With PBEsol, we obtain for a Fe_Cr center (site 2 of 2) in MgCr4S8 [R-3m, No. 166] (1 of 8 replaced) a density of electronic states g(E) within roughly 0.4 eV on either side of the Fermi level of 0.604 states/eV per atom, an electron spin polarization in an energy window around EF of 50.76 %, a total magnetic moment per cell of 19.45 μ_B and a largest on-site spin moment of 2.511 μ_B.
With LDA, we obtain for Sc3AuO6 [P-1, No. 2] a conduction-band effective mass of 1.66 m_e.
With r2SCAN, we obtain for Sc10Ag8SnSi [I4/mmm] a volume per atom of 20.0 Å³/atom.
With HSE06, we obtain for a neutral S_Cu center in Ba2ThCu2S5 [C2/m, No. 12] (supercell size: 30 atoms, reference: pure elements) (remark: doubtful: it includes the strain energy of another functional's geometry) a formation energy E_f of 2.21 eV.
With evGW@r²SCAN, we obtain for AgBSe2 [P1, No. 1] a theoretical largest eigenvalue gap in the neighborhood of the Fermi level of 1.959 eV and a theoretical HOMO-LUMO gap of 1.959 eV.
With r²SCAN+SOC, we obtain for InAt3 [C2/m] (remark: doubtful) a conduction-band effective mass of 0.14 m_e.
With LDA, we obtain for Y2PdGa [Fm-3m, No. 225] a density of electronic states g(E) within roughly 0.2 eV on either side of the Fermi level of 0.675 states/eV per atom, a mean carrier speed at the Fermi energy of 4.300 10⁵ m/s, a polycrystalline shear modulus in the Voigt-Reuss-Hill approximation of 24.65 GPa, a Young's modulus (Voigt–Reuss–Hill average) of 67.94 GPa, a C11 of 110.8 GPa and a C12 of 83.72 GPa.
Calculations on Si substituting for B (site 2 of 2) in InGa2B2As5 [R3m] (1 in 8) with PBEsol (remark: doubtful) yield a ΔE_sub of -0.62 eV.
Calculations on TaMnNi5Rh [Pmmm, No. 47] with r²SCAN+rVV10 yield a density of electronic states g(E) within roughly 0.4 eV on either side of the Fermi level of 0.597 states/eV per atom, an electron spin polarization in an energy window around EF of -23.57 % and a largest on-site spin moment of 3.813 μ_B.
With PBEsol, we obtain for MgV2O4 [Imma, No. 74] a density of electronic states g(E) within roughly 0.4 eV on either side of the Fermi level of 0.462 states/eV per atom, an electron spin polarization in an energy window around EF of 80.26 % and a largest on-site spin moment of 1.739 μ_B. As measured, MgV2O4 (tetragonally distorted spinel, I-4m2) has an ordered moment of 0.47 μB (for V, neutron diffraction).
With r2SCAN, we obtain for Ca4LaY3Te7S [P1, No. 1] (near configuration) a density of electronic states g(E) within roughly 0.4 eV on either side of the Fermi level of 0.411 states/eV per atom and a pair interaction energy E_int (negative values indicate attraction) of -0.140 eV.
With HSE06, we obtain for LiY3 [P63/mmc, No. 194] a theoretical VBM–CBM gap of 0.00 eV.
Calculations on Ga substituting for In (next to 3 Bi, 6 In and 3 Sn) in In3SnBi [C2/m] (1 in 18) with SOGGA11 (remark: doubtful: it includes the strain energy of another functional's geometry) yield a ΔE_sub of 0.26 eV.
With PBEsol, we obtain for Pd4AuIn [C2/m, No. 12] a compression modulus of 179 GPa.
Calculations on Hf3PtSe8 [C2/m, No. 12] with rVV10 yield a volume per atom of 25.1 Å³/atom.
With rVV10, we obtain for a Bi_Se center (site 2 of 3) in a sheet of PdSe6I2 (1 of 24 replaced) (remark: doubtful: a missing or small moment may come from starting with too little spin, or none) a theoretical largest eigenvalue gap in the neighborhood of the Fermi level of 0.540 eV and a theoretical HOMO-LUMO gap of 0.000 eV.
With r²SCAN+D3(BJ)-ATM, we obtain for the (110) surface of Mg2ZnN2 [I4/mmm] (8.8 Å film) a surface energy of 0.88 J m-2.
Calculations on KRhF6(11-20) surface [R-3, No. 148] (11.2 Å thin film) with PBEsol yield a density of electronic states g(E) within roughly 0.2 eV on either side of the Fermi level of 0.897 states/eV per atom, an electron spin polarization in an energy window around EF of -99.99 % and a largest on-site spin moment of 1.048 μ_B.
Calculations on RaSrCdSb2 [Cmc21, No. 36] with HISS yield a theoretical minimum direct energy gap of 1.201 eV and a harmonic average of the effective mass of holes over crystal directions of 0.260 m_e.
With optB86b-vdW, we obtain for a Ni_Pd center (site 1 of 3) in Pd3CuSe6 [R3, No. 146] (1 of 12 replaced) (remark: doubtful: it includes the strain energy of another functional's geometry) a ΔE_sub of 0.00 eV.
Calculations on In3Bi3Se8 [R-3m, No. 166] with PET-OMAD-S (machine-learned potential) yield a C44 of 10.74 GPa, a Poisson's ratio νH in the Hill approximation of 0.394, a polycrystalline longitudinal sound velocity of 3.125 km s⁻¹, a polycrystalline shear wave velocity of 1.309 km s⁻¹ and a Debye temperature ΘD from the average sound velocity of 142.1 K.
With PBEsol, we obtain for Nb5Te4 [I4/m, No. 87] a density of electronic states g(E) within roughly 0.4 eV on either side of the Fermi level of 0.612 states/eV per atom.
With r2SCAN, we obtain for a (10-10)-oriented slab of Sc3RuPt2 (~12 Å slab cut parallel to {211} of the cubic parent structure, with Ir occupying the outermost Pt sites) (remark: doubtful) a density of electronic states g(E) within roughly 0.2 eV on either side of the Fermi level of 0.590 states/eV per atom.
With PBEsol, we obtain for Sc3Cu(010) surface [Immm, No. 71] (9.5 Å thin film) a workfunction of 3.48 eV.